DFT results

r2SCAN+U fit to orders predicts that RbFe2F6 (space group P42/mmc) (transition: Néel) has a θ_CW (fit to energies of magnetic configurations) of -327 K, a spin-wave bandwidth from exchange constants fitted to magnetic orderings of 38 meV and a magnon velocity v_m by energy-mapping analysis of 13.1 km s⁻¹. In experiments on RbFe2F6 (Pnma), the Curie-Weiss temperature is -272 K (from the magnetic susceptibility, on a powder).